Computed values

2H-Si0.5Ge0.5, +1.2% uniaxial strain along [11-20]; GGA-PBEsol; lattice constant a: 3.916 Å; lattice constant c: 6.454 Å; density: 3.874 g/cm³; mean distance to the nearest neighbour: 2.402 Å; shortest distance from Si to its first shell of neighbours: 2.402 Å; longest distance from Si to its first shell of neighbours: 2.419 Å
nickel monosilicide (Pmmn); GGA-PBEsol; lattice constant a: 2.956 Å; lattice constant b: 3.272 Å; lattice constant c: 4.676 Å; density: 6.372 g/cm³; mean distance to the nearest neighbour: 2.333 Å; shortest distance from Si to its first shell of neighbours: 2.333 Å [experiment: a = 3.021 Å (synchrotron powder XRD, on the paper's own axes); NiSi (Pnma): density = 5.927 g/cm³ (X-ray)]
CaMg14Nb (P-6m2), +1.6% biaxial strain in the (0001) plane; GGA-PBEsol; lattice constant a: 6.521 Å; lattice constant c: 10.11 Å; density: 2.110 g/cm³; mean distance to the nearest neighbour: 3.068 Å; shortest distance from Ca to its first shell of neighbours: 3.247 Å; longest distance from Ca to its first shell of neighbours: 3.261 Å
Ba4P2FCl (C2/m), -0.5% biaxial strain in the (010) plane; GGA-PBEsol; lattice constant a: 14.28 Å; lattice constant b: 4.557 Å; lattice constant c: 7.847 Å; density: 4.402 g/cm³; mean distance to the nearest neighbour: 3.132 Å; shortest distance from Ba to its first shell of neighbours: 3.114 Å